formula, symmetry, case, expt., method, remark, result
chalcopyrite AgGaS2, I-42d, "Se_{Ag} center, 1 in 8", -, mBEEF, doubtful: it includes the strain energy of another functional's geometry, substitution energy E_sub 2.3 eV
AcYTl2Se4, P2/m, "Cd substituting for Tl (site 1 of 2), 1 in 8", -, r²SCAN, -, total spin moment m_s of the cell 1 Bohr magnetons; highest spin magnetic moment among all atomic sites 0.432 Bohr magnetons
Heusler MgPd2Sb, -, "Sn_{Sb} center, 1 in 8", -, HSE06, -, substitution energy E_sub -0.2 eV
Nb3WMo4, P4/mmm, "neutral Mo vacancy (14-fold site), 32-atom cell", -, GGA-PBEsol, -, DOS within ~0.4 eV of E_F 0.697 states/eV per atom
AuSnInSe3, Cmcm, "(010) surface, 13.9 Å film", -, LDA, -, "calculated direct gap E_g,dir 0.955 eV"
LiNbO3-type ZnSnO3, R3c, -, "a = 5.262, c = 14.003 Å (powder)", GGA-PBEsol, -, density 6.861 g/cm³; mean NN distance 2.007 Å; lattice constant a 5.273 Å; c-axis length 13.99 Å; average bond length from Sn to its 3 closest atoms 2.045 Å
SrLa2P2N6, P-1, "neutral Vac_{La} center, 33-atom cell", -, HSE06, -, calculated largest E_g near the Fermi energy 3.312 eV; calculated highest occupied to lowest unoccupied eigenvalue gap 0.000 eV
tantalum molybdenum silicide (TaMoSi), P-62m, "Re_{Mo} center, 1 in 9", -, GGA-PBEsol, -, DOS within ~0.4 eV of E_F 0.330 states/eV per atom
TiPd2Au4 intermetallic, C2/m, -, -, optB88-vdW, -, DOS within ~0.4 eV of E_F 0.508 states/eV per atom
hafnium tantalum selenide (Hf2TaSe6), R-3, "two-dimensional crystal, 3 layers", -, rVV10, -, DOS within ~0.2 eV of E_F 0.437 states/eV per atom
Mg2NiAg intermetallic, P4/mmm, "(110) surface, 6.5 Å film", -, r²SCAN, -, calculated energy gap 0.0 eV
Ca2Nb2O7, Fd-3m, "Fe substituting for Nb, 1 in 8", -, GGA-PBEsol, -, calculated highest occupied to lowest unoccupied eigenvalue gap 0.000 eV
Sr2PdAg intermetallic, P4/mmm, "(110) surface, 10.6 Å film", -, HSE06, doubtful, DOS within ~0.2 eV of E_F 0.440 states/eV per atom
Rb10CuAuO4Te2, I4/mmm, -, -, PBEsol+D3(BJ), -, ΔH_f -1.1 eV/atom
copper zirconium sulfide (Cu2ZrS3), C2/m, "(001) surface, 12.8 Å film", -, r²SCAN, -, electron affinity χ 4.2 eV
InGa4PN3Sb, Cm, -, -, PET-OMat-S (machine-learned potential), -, average volume per atom 17 Å³ per atom
MoGe2O6, C2/c, "(001) surface, 7.9 Å film", -, HSEsol, doubtful: this k-mesh is coarse for a metal, electron work function 5.9 eV
Ba2PdSn6 intermetallic, P-3m1, "(10-10) surface, 11.9 Å film", -, r²SCAN, doubtful, DOS within ~0.2 eV of E_F 0.298 states/eV per atom
Cd4HgS4Se, P1, "Sb_{S} center (site 4 of 4), 1 in 16", -, DD-r2SCANH, -, calculated largest E_g near the Fermi energy 0.643 eV; highest spin magnetic moment among all atomic sites 0.241 Bohr magnetons
lanthanum hafnium arsenide (La4HfAs5), I4, "(100) surface, 18.8 Å film", -, GGA-PBEsol, doubtful, DOS within ~0.2 eV of E_F 0.309 states/eV per atom
Mg3RhPd2Ga3 intermetallic, P-62m, "neutral Rh_{Ga} center, 27-atom cell, from the pure elements", -, PET-OMAD-S (machine-learned potential), doubtful: it relaxed to a cell whose proportions differ from the given one's by over 8%, defect formation enthalpy ΔH_f 0.9 eV
CsCuS, Cmcm, "neutral Cu vacancy, 36-atom cell", -, r2SCAN+D4, -, total spin moment m_s of the cell 1 Bohr magnetons; highest spin magnetic moment among all atomic sites 0.097 Bohr magnetons
MoMn2Si, C2/m, -, -, GGA-PBEsol, -, bulk modulus K 278 GPa
Cr, Pm-3n, "Lu_{Cr} center (14-fold site), 3.12% Lu", -, HSE06, -, DOS within ~0.4 eV of E_F 0.488 states/eV per atom
MgHgZn2Se3S, Cm, -, -, r2SCANh+SOC, -, calculated energy gap 1.9 eV
Bi4Sb2Se4Te5, P1, -, -, LDA, -, calculated highest occupied to lowest unoccupied eigenvalue gap 0.155 eV
chalcopyrite CdGeAs2, -, -, "electron mass = 0.035 m_e (chalcopyrite, 300 K)", HSE06, -, conduction-band effective mass 0.03 m0
güggenite (MgCu2O3), -, "(010) surface, 18.7 Å film", bulk MgCu2O3 (Pmmn): band gap = 1.0 eV, r²SCAN, -, calculated energy gap 0.0 eV
silver sulfide (Ag2S3), Fdd2, "(100) surface, 12.0 Å film", -, r²SCAN, -, mean NN distance 2.221 Å; slab thickness between the outermost nuclei 11.62 Å; smallest interatomic separation 2.034 Å
Sc5Co4Sn intermetallic, P4/mmm, "(110) surface, 6.5 Å film", -, GGA-PBEsol, -, specific surface energy 1.7 J/m²
La4Y3AlO12, P-1, -, -, MACE-MPA-0 (machine-learned potential), -, bulk modulus K 137 GPa
(010)-oriented La4N2O3 surface, C2/m, 3.7 Å film, -, EV93, -, ionization potential 2.5 eV